Simulation summary

C4Si (space group R-3m), (10-11)-oriented surface, slab thickness = 9.5 Å by HSE06 => calculated energy band gap 0.0 eV
ZrTaNbGa9 intermetallic (space group Cm) by SCAN => calculated energy band gap 0.0 eV
Tl5InI6, sheet by HSE06 => calculated energy band gap 3.0 eV
Al3P2As (space group I-4m2), (100) surface, 5.9 Å film by HSE06@PBE => calculated energy band gap 1.0 eV
ordered Sn0.5Ge0.5 (space group I-4m2) by PBEsol => calculated energy band gap 0.0 eV
Cd2SSe (space group R3m), (11-20) surface, 4.2 Å film by PBEsol => calculated energy band gap 2.0 eV
indium bismuthide (InBi) (space group P4/nmm) by WC => calculated energy band gap 0.0 eV
antimony telluride (Sb2Te3) (space group R-3m) by HSE06 (remark: doubtful: the step to a band edge, which was taken from another method's bands, may not hold here) => calculated energy band gap 0.0 eV; vs experimental value: band gap = 0.3 eV (rhombohedral)
Co2Pd intermetallic (space group P-3m1) by PBEsol => calculated energy band gap 0.0 eV
Ge2SnSi3N8 (space group Pm) by HSE06@PBE => calculated energy band gap 3.9 eV
ordered In0.5Al0.5N (space group Cm) by HSE06@PBE => calculated energy band gap 2.2 eV; vs experimental value: In0.5Al0.5N (alloy, wurtzite, P63mc): optical gap = 2.56 eV (film, sputtered on sapphire, degenerate n-type 10^20-10^21 cm-3, Burstein-Moss shifted)
FeNi2 intermetallic (space group P2/m), (001)-oriented surface, slab thickness = 6.0 Å by optB88-vdW => calculated energy band gap 0.0 eV
indium gallium aluminum arsenide (In2Ga2AlAs5) (space group Cm), (010)-oriented surface, slab thickness = 8.2 Å by SCAN => calculated energy band gap 1.3 eV
tungsten hafnium oxide (WHfO4) (space group Pmn21), (100)-oriented surface, slab thickness = 9.1 Å by r2SCAN (remark: doubtful: so small a gap may close between the k-points) => calculated energy band gap 0.0 eV
MoSSe (space group P3m1) by HSE06@PBE => calculated energy band gap 0.9 eV; vs experimental value: MoSSe (P3m1): optical gap = 1.78 eV (film, 1 layer, 0 K, photoluminescence of the neutral exciton)
ordered Ga0.5Al0.5N (space group P3m1), (11-20)-oriented surface, slab thickness = 4.8 Å by GLLB-SC => calculated energy band gap 3.6 eV
Sc2Pt3Si2 (space group Pbam), (010) surface, 4.4 Å film by vdW-DF-cx => calculated energy band gap 0.0 eV
wurtzite cadmium sulfide (space group P63mc), (10-10)-oriented surface, slab thickness = 14.3 Å by HSE06@PBE => calculated energy band gap 2.2 eV; vs experimental value: bulk CdS (greenockite, P63mc): band gap = 2.4 eV
lithium tungsten oxide (LiWO3) (space group R-3c) by r2SCAN => calculated energy band gap 0.0 eV
AlBAs2, (11-20) film, about 9 Å thick ({110} on the underlying cubic axes) by HSE06 => calculated energy band gap 1.1 eV
ZrVS2Se2 (space group Pm), sheet, 1 layer by vdW-DF2 => calculated energy band gap 0.0 eV
Sn2PbCdSeTe3 (space group Pmmm) by PW91 => calculated energy band gap 0.0 eV
Ag2Na2STe (space group P4mm) by HSE06@PBE => calculated energy band gap 1.0 eV
bismuth lutetium oxide (BiLuO3) (space group P3m1) by HSE06@PBE => calculated energy band gap 3.0 eV
ordered Cd0.75Zn0.25Se (space group Cm), (010)-oriented surface, slab thickness = 4.2 Å by HSE06@PBE => calculated energy band gap 3.1 eV
rhombohedral bismuth selenide, ultrathin sheet, 3-layer by HSE06 => calculated energy band gap 0.8 eV; vs experimental value: Bi2Se3 (tetradymite-type layered, R-3m): optical gap = 0.58 eV (few layers, film, 4 layers, optical absorption)
magnesium zinc cadmium oxide (Mg3Zn2CdO6) (space group P31m), (10-10)-oriented surface, slab thickness = 5.0 Å by HSEsol => calculated energy band gap 3.6 eV
hexagonal delafossite CuScO2, (11-20)-oriented surface, slab thickness = 4.8 Å by PBE => calculated energy band gap 2.0 eV; vs experimental value: bulk CuScO2 (phase not stated): band gap = 3.5 eV
alpha-cristobalite SiO2 (space group P41212), (001) surface, 10.3 Å film by HSE06@PBE => calculated energy band gap 5.7 eV; vs experimental value: bulk SiO2 (amorphous): band gap = 8.9 eV (approximate)
ordered Ga0.5Al0.5Sb (space group P3m1), (11-20)-oriented surface, slab thickness = 8.8 Å by PBE0@PBE => calculated energy band gap 2.1 eV
cubic gallium arsenide, (110)-oriented surface, slab thickness = 10.1 Å by PBEsol => calculated energy band gap 0.7 eV; vs experimental value: bulk GaAs (sphalerite, F-43m): band gap = 1.42 eV (298 K)
BeGePAs (space group R3m), (11-20)-oriented surface, slab thickness = 3.8 Å by PBEsol => calculated energy band gap 1.1 eV